Computed values

## Sn3GeSi2 (space group P3m1), -0.5% biaxial strain in the (10-10) plane
DFT (PBE) results
cell length c: 10.53 Å
density: 4.741 g/cm^3
avg. NN distance r_NN: 2.563 Å
shortest bond length from Sn to its first coordination sphere: 2.622 Å
longest Sn–X distance (X = first-shell neighbor): 2.856 Å
ε_zz (z normal to the (10-10) plane): 0.325 %

## HfGeSi2O8 (space group Pmmm)
r2SCAN meta-GGA results
m_h* (harmonic average over directions): 1.691 m_e

## In2AsN (space group P-4m2), -3% biaxial strain in the (001) plane
r2SCAN meta-GGA results
DOS near E_F (about ±0.2 eV): 0.158 states/eV per atom
average band velocity magnitude at E_F: 3.284 10⁵ m/s
strain-induced change in total energy: 12.73 meV/atom
mean biaxial stress (tension positive): -3.080 GPa

## Hf3Pt (space group P63/mmc)
DFT (PBEsol) results
cell length a: 5.919 Å
cell length c: 5.048 Å
density: 15.84 g/cm^3
avg. NN distance r_NN: 2.892 Å
shortest bond length from Pt to its first coordination sphere: 2.960 Å
longest Pt–X distance (X = first-shell neighbor): 3.019 Å

## HfTaNbSe6 (space group P3m1)
r2SCAN+rVV10 results
DOS near E_F (about ±0.2 eV): 0.462 states/eV per atom

## Hf2Cr3N5 (space group I4/mmm)
DFT (PBE) results
remark: not the ground state
net spin moment: 0.77 μB per atom

## B2NP (space group R3m)
DFT (PBE) results
electron band mass: 0.41 m_e

## LiIn (space group Pm-3m)
DFT (PBE) results
remark: without LO-TO splitting
highest Γ-point phonon frequency: 279 cm⁻¹

## cubic perovskite BaZrO3, +2.4% uniaxial strain along [111]
DFT-LDA results
cell length a: 4.176 Å
density: 6.309 g/cm^3
avg. NN distance r_NN: 2.255 Å
shortest bond length from Ba to its first coordination sphere: 2.923 Å
longest Ba–X distance (X = first-shell neighbor): 2.983 Å
mean ε_trans: -0.660 %
expt.: unstrained BaZrO3 (cubic perovskite, Pm-3m): a = 4.192 Å (powder, 300 K, X-ray diffraction), density 6.23 g/cm³ (theoretical density)

## YScN2 (space group C2/m), -0.8% uniaxial strain along [100]
SevenNet-0 (machine-learned potential) results
mean atomic volume: 13.2 Å³/atom

## TaNb2N3 (space group Immm)
DFT (PBE) results
DOS near E_F (about ±0.2 eV): 0.464 states/eV per atom

## ordered In0.75Ga0.25Se0.75S0.25, 2D slab, -2.4% biaxial strain in its plane
DFT (PBE) results
electron band mass: 0.20 m_e

## ordered Sn0.25Si0.75C (space group P3m1), +1.5% biaxial strain in the (0001) plane
DFT (PBEsol) results
static k value: 11.6

## PdNiAl4 (space group P4/mmm)
DFT (PBE) results
formation energy: -0.42 eV atom⁻¹

## GeSb2Se4 (space group R3m)
r2SCAN meta-GGA results
remark: doubtful: it includes the strain energy of another functional's geometry
formation energy: -0.22 eV atom⁻¹

## MnS (space group I-4m2), -1.5% biaxial strain in the (001) plane
DFT (PBE) results
net spin moment: 0.00 μB per atom

## NbWS4 (space group P-6m2)
rVV10 results
single-crystal elastic constant C33: 61.72 GPa
single-crystal elastic constant C44: 9.77 GPa

## WNbAl10 (space group P312), -1% uniaxial strain along [0001]
DFT (PBEsol) results
strain-induced change in total energy: 1.213 meV/atom
uniaxial stress (+ tensile, − compressive): -2.357 GPa

## θ-TaN (space group P-6m2), +1.2% uniaxial strain along [0001]
DFT (PBEsol) results
mean atomic volume: 10.7 Å³/atom
expt.: unstrained TaN (P-6m2): volume 10.78 Å³/atom (diffraction)

## cubic perovskite BaTiO3, started as Pmmm
DFT (PBE) results
mean atomic volume: 13.1 Å³/atom
expt.: volume 12.86 Å³/atom (diffraction)

## ordered Mg0.125Zn0.875O (space group Pm), -1% uniaxial strain along [001]
WC results
electron band mass: 0.17 m_e

## MoHfP2 (space group P-3m1)
DFT (PBE) results
DOS near E_F (about ±0.2 eV): 0.412 states/eV per atom

## ordered CaZr0.5Ti0.5O3 (space group P4/mmm)
DFT (PBEsol) results
density: 4.173 g/cm^3
avg. NN distance r_NN: 2.118 Å
cell length a: 5.602 Å
cell length c: 3.998 Å
mean bond length between the Ca site and its 12 nearest neighbours: 2.810 Å

## TiPtTe4 (space group P2/m), at 6 GPa
r2SCAN meta-GGA results
net spin moment: 0.04 μB per atom